{"formula": "rhombohedral KScSe2", "sg": "R-3m", "xc": "HSE06", "theoretical min. direct gap [eV]": 3.11, "theoretical band gap including spin-orbit coupling [eV]": 2.17}
{"formula": "K3SiTe3", "sg": "C2/m", "xc": "HSE06", "theoretical min. direct gap [eV]": 2.88}
{"formula": "hexagonal MgTa2N3", "sg": "P63/mcm", "xc": "r2SCANh", "theoretical min. direct gap [eV]": 0.24, "ρ [g/cc]": 11.67, "energy relative to competing phases [meV atom⁻¹]": -66}
{"formula": "orthorhombic PbTi2SnO6", "sg": "Amm2", "xc": "HSE06", "theoretical min. direct gap [eV]": 2.48, "theoretical band gap including spin-orbit coupling [eV]": 2.47}
{"formula": "stannite-type Cu2CdSnTe4", "xc": "r2SCAN+rVV10", "theoretical min. direct gap [eV]": 0.17}
{"formula": "monoclinic Bi4Te5S", "sg": "Cm", "xc": "HSE06+D3", "theoretical min. direct gap [eV]": 0.63, "theoretical band gap including spin-orbit coupling [eV]": 0.00, "ρ [g/cc]": 8.01, "energy relative to competing phases [meV atom⁻¹]": 31}
{"formula": "tetragonal MgNiO2", "sg": "P4/mmm", "xc": "HSE06", "theoretical min. direct gap [eV]": 5.04, "ρ [g/cc]": 5.22, "energy relative to competing phases [meV atom⁻¹]": -4}
{"formula": "tetragonal Cu2MgSnTe4", "sg": "I-42m", "xc": "HSE06+D3", "theoretical min. direct gap [eV]": 1.09, "theoretical band gap including spin-orbit coupling [eV]": 0.85, "ρ [g/cc]": 5.67, "energy relative to competing phases [meV atom⁻¹]": 43}
{"formula": "Tl2CdTe2", "sg": "P21/c", "xc": "HSE06", "theoretical min. direct gap [eV]": 1.71}
{"formula": "orthorhombic KSbClF3", "sg": "Pbca", "xc": "PBE0", "theoretical min. direct gap [eV]": 6.53, "ρ [g/cc]": 3.39, "experiment": "density 3.5 g/cm³ (measured density)"}
{"formula": "trigonal BiInTeO6", "sg": "P-31c", "xc": "r2SCAN", "theoretical min. direct gap [eV]": 2.94}
{"formula": "LiPa3O8", "sg": "I4/mmm", "xc": "HSE06", "theoretical min. direct gap [eV]": 4.32, "ρ [g/cc]": 9.24, "energy relative to competing phases [meV atom⁻¹]": -31}
{"formula": "stannite CuZn2GaS4", "xc": "HSE06", "theoretical min. direct gap [eV]": 2.63, "theoretical band gap including spin-orbit coupling [eV]": 2.62}
{"formula": "tetragonal Ba5Sb2O2", "sg": "P4/mmm", "xc": "HSE06", "theoretical min. direct gap [eV]": 0.88, "theoretical band gap including spin-orbit coupling [eV]": 0.69, "ρ [g/cc]": 5.30, "energy relative to competing phases [meV atom⁻¹]": 35}
{"formula": "rhombohedral ZnIn2SnO6", "sg": "R3", "xc": "HSE06", "theoretical min. direct gap [eV]": 3.00}
{"formula": "rhombohedral Bi3ScO6", "sg": "R-3", "xc": "HSE06", "theoretical min. direct gap [eV]": 3.62, "theoretical band gap including spin-orbit coupling [eV]": 3.22}
{"formula": "tetragonal Au2GaAlSe4", "sg": "I-4", "xc": "HSE06", "theoretical min. direct gap [eV]": 0.73, "theoretical band gap including spin-orbit coupling [eV]": 0.67}
{"formula": "orthorhombic Sn3GeO8", "sg": "Immm", "xc": "HSE06", "theoretical min. direct gap [eV]": 2.84, "theoretical band gap including spin-orbit coupling [eV]": 2.84}
{"formula": "orthorhombic CsLuCdTe3", "sg": "Cmcm", "xc": "HSE06", "theoretical min. direct gap [eV]": 2.31, "theoretical band gap including spin-orbit coupling [eV]": 1.97, "ρ [g/cc]": 5.86, "energy relative to competing phases [meV atom⁻¹]": -8, "experiment": "density 6.106 g/cm³ (orthorhombic, X-ray density)"}
{"formula": "trigonal Ca2(O2)F2", "sg": "P-3m1", "xc": "HSE06", "theoretical min. direct gap [eV]": 5.55}
{"formula": "trigonal Bi3InSi6O18", "sg": "P3", "xc": "r2SCANh", "theoretical min. direct gap [eV]": 4.09, "theoretical band gap including spin-orbit coupling [eV]": 3.90, "ρ [g/cc]": 5.32, "energy relative to competing phases [meV atom⁻¹]": 54}
{"formula": "monoclinic Mn13Ga4Ge2Sb2O28", "sg": "C2/m", "xc": "r2SCAN+U", "theoretical min. direct gap [eV]": 1.47}
{"formula": "trigonal Mg2Ga2Te2S3", "sg": "P-3m1", "xc": "HSE06", "theoretical min. direct gap [eV]": 2.85}
{"formula": "tetragonal HfGeO4", "sg": "I41/a", "xc": "HSE06", "theoretical min. direct gap [eV]": 6.31}
{"formula": "orthorhombic AgZnInSe3", "sg": "C2221", "xc": "HSE06", "theoretical min. direct gap [eV]": 1.21, "theoretical band gap including spin-orbit coupling [eV]": 1.13}
{"formula": "In2AlSb3", "sg": "I-4m2", "xc": "HSE06", "theoretical min. direct gap [eV]": 0.94, "theoretical band gap including spin-orbit coupling [eV]": 0.70}
{"formula": "Li3Ba2TaN4", "sg": "C2/c", "xc": "r2SCAN", "theoretical min. direct gap [eV]": 2.94}
{"formula": "monoclinic Sc2GeO5", "sg": "C2/c", "xc": "HSE06", "theoretical min. direct gap [eV]": 6.21, "ρ [g/cc]": 3.98, "energy relative to competing phases [meV atom⁻¹]": -18}
{"formula": "rhombohedral GdBiO3", "sg": "R-3", "xc": "HSE06", "theoretical min. direct gap [eV]": 4.12, "ρ [g/cc]": 8.55, "energy relative to competing phases [meV atom⁻¹]": 89, "experiment": "GdBiO3 (fluorite-type cubic, Fm-3m): band gap 2.25 eV (powder, UV-Vis diffuse reflectance)"}
{"formula": "orthorhombic CaTb2Se4", "sg": "Pnma", "xc": "HSE06", "remark": "4f levels left out", "theoretical min. direct gap [eV]": 1.86}
{"formula": "orthorhombic RbBaPS4", "sg": "Pnma", "xc": "HSE06", "theoretical min. direct gap [eV]": 3.40, "theoretical band gap including spin-orbit coupling [eV]": 3.38}
{"formula": "chalcopyrite CuBSe2", "xc": "HSE06", "theoretical min. direct gap [eV]": 2.36, "theoretical band gap including spin-orbit coupling [eV]": 2.32}